Calculated properties

ordered Sn0.5Ge0.5Si2N4 [Pm], ε_[100] = -0.5%, uniaxial / GFN1-xTB (tight binding) / computed minimum direct band gap 1.965 eV
cubic ZnS / Stillinger-Weber (force field) / relative total energy (P3m1 phase taken as zero) 0.00 meV atom⁻¹
Ga4LaCa [F-43m] / LDA / N(E) within ~0.2 eV of EF 0.562 states/eV per atom
NbFePb2O6 [Fm-3m], uniaxial strain ∥ [110]: +2.4%, transverse dimensions constant / HSE06 (remark: not the ground state; doubtful: two programs disagree under PBEsol) / computed bandgap 2.5 eV; vs expt.: unstrained PbFe0.5Nb0.5O3 (perovskite, Cm): band gap = 2.67 eV (ceramic)
CO2 [P6_222] / PBEsol / electron effective mass m* 1.18 m0
IrBaO2 [Cmcm], +1% (010) biaxial strain / PET-OMAD-S (machine-learned potential) / strain energy Es 1.611 meV atom⁻¹ / ⟨σ∥⟩ (tension positive) 1.432 GPa
In3AuZr4 [P4/mmm] / HSE06 / lowest optical-branch frequency at the BZ center (negative for an imaginary mode) 53.35 cm^-1
Pt3Rh2Al [Cmmm] / PBEsol / mean atomic volume 14 Å³/atom
AlIn2Sb3 [Cmcm] / SevenNet-l3i5 (machine-learned potential) (remark: doubtful: it relaxed to a cell whose proportions differ from the given one's by over 8%) / mean atomic volume 27 Å³/atom
Sn4CuAgNi2 [P-3m1] / r2SCAN / N(E) within ~0.2 eV of EF 0.390 states/eV per atom / G_VRH 39.25 GPa / isotropic Young's modulus in the Voigt–Reuss–Hill (VRH) scheme 103.9 GPa / C11 140.8 GPa / C12 84.97 GPa / C13 70.20 GPa
KrF2 [Fm-3m] / rVV10 / enthalpy of formation 0.4 eV atom⁻¹; vs expt.: KrF2 (solid): formation enthalpy = 20 kJ/mol, or 0.0691 eV/atom (298 K)
ordered Sb0.5P3.5Al3 [R3m] / r2SCAN / ρ 2.736 g/cm³ / ⟨dNN⟩ 2.385 Å / a-axis lattice constant 3.877 Å / length of lattice vector c 70.00 Å / average nearest-neighbor distance at the 4-coordinate Sb site 2.738 Å